r2SCAN run on Co₂Pd₂BiSbAs₂ (Pmm2), superlattice, 1/1 stacking finished: density of states within about 0.4 eV of the Fermi level = 0.641 states/eV per atom
SCAN run on Mg-Cu-Sn compound MgCu₂Sn (P6₃/mmc) finished: density of states within about 0.4 eV of the Fermi level = 0.232 states/eV per atom
r2SCAN+D3(BJ) run on Sn2Ge2S3Se4Te (P3m1), 2 + 2 superlattice finished: density of states within about 0.4 eV of the Fermi level = 0.182 states/eV per atom
PBEsol run on cobalt copper gallium arsenide (CoCuGaAs) (Pmn2₁) finished: density of states within about 0.4 eV of the Fermi level = 0.447 states/eV per atom
LDA run on Pd-Pt-Au compound PdPtAu₂ (P6̄m2), superlattice, 4/4 stacking finished: density of states within about 0.4 eV of the Fermi level = 0.641 states/eV per atom
rSCAN run on Ti-Co-Al compound TiCo₂Al (P4/mmm) finished: density of states within about 0.4 eV of the Fermi level = 0.331 states/eV per atom, spin polarisation near the Fermi level = 81.96 %, largest spin moment on one atom = 0.874 μB [experimental value: TiCo2Al (Fm-3m): ordered moment = 0.35 μB (for Co)]
RPBE run on ordered RhSi₀.₅Ge₀.₅ (Pmc2₁), superlattice, 3/3 stacking finished: density of states within about 0.4 eV of the Fermi level = 0.373 states/eV per atom
optB88-vdW run on La₂Pt₄AlGeSi₂ (P4mm), superlattice, 1/1 stacking finished: density of states within about 0.4 eV of the Fermi level = 0.507 states/eV per atom
LAK run on Au-Ag-In-Sn compound AuAgInSn (Pmm2), superlattice, 1/1 stacking finished: density of states within about 0.4 eV of the Fermi level = 0.308 states/eV per atom
RPBE run on Ni finished: density of states within about 0.4 eV of the Fermi level = 1.546 states/eV per atom, spin polarisation near the Fermi level = -70.22 %, largest spin moment on one atom = 0.707 μB [experimental value: ordered moment = 0.6 μB (fcc, for Ni, 0 K, neutron diffraction)]
PBEsol run on titanium aluminum indium nitride (Ti₄AlInN₂) (P3̄m1), superlattice, 2/2 stacking finished: density of states within about 0.4 eV of the Fermi level = 0.472 states/eV per atom
LAK run on TiSe (Pnma) (remark: doubtful: the average over energy may be far from the value at the Fermi level itself, and can even change the other way) finished: density of states within about 0.4 eV of the Fermi level = 0.520 states/eV per atom
r2SCAN run on HfZr3C4 (Cmmm) finished: density of states within about 0.4 eV of the Fermi level = 0.139 states/eV per atom
LDA run on Mo-Re compound MoRe₃ (P6̄m2) finished: density of states within about 0.4 eV of the Fermi level = 1.013 states/eV per atom
LAK run on MnSnNP (P3m1) finished: density of states within about 0.4 eV of the Fermi level = 0.297 states/eV per atom, spin polarisation near the Fermi level = -4.63 %, largest spin moment on one atom = 3.165 μB
PBE run on Pt-Pd compound Pt₂Pd₃ (Immm) (remark: doubtful) finished: density of states within about 0.4 eV of the Fermi level = 1.596 states/eV per atom
PBEsol run on RuRhCo2 (P3m1) finished: density of states within about 0.4 eV of the Fermi level = 1.125 states/eV per atom, spin polarisation near the Fermi level = -10.39 %, largest spin moment on one atom = 1.624 μB
r2SCAN run on 1T-NiTe₂ finished: density of states within about 0.4 eV of the Fermi level = 0.494 states/eV per atom
SCAN run on Pt3Pb2TeS (R3m) finished: density of states within about 0.4 eV of the Fermi level = 0.273 states/eV per atom
PBE run on Ca-Pb-Sn compound Ca₂PbSn₅ (Pmmm) finished: density of states within about 0.4 eV of the Fermi level = 0.427 states/eV per atom
r2SCAN run on Ta₃Nb₃As₂P₄ (Imm2), superlattice, 1/1 stacking finished: density of states within about 0.4 eV of the Fermi level = 0.207 states/eV per atom
PBE run on FePt2Cu (P4/mmm) (remark: not the ground state) finished: density of states within about 0.4 eV of the Fermi level = 0.743 states/eV per atom, spin polarisation near the Fermi level = -52.05 %, largest spin moment on one atom = 3.200 μB
LDA run on platinum nickel palladium germanide (Pt₂NiPdGe₄) (Pm), superlattice, 1/1 stacking finished: density of states within about 0.4 eV of the Fermi level = 0.297 states/eV per atom
PBEsol run on Mo₂Ni₂Cu₂AlIr (Pmmm), superlattice, 2/2 stacking finished: density of states within about 0.4 eV of the Fermi level = 0.998 states/eV per atom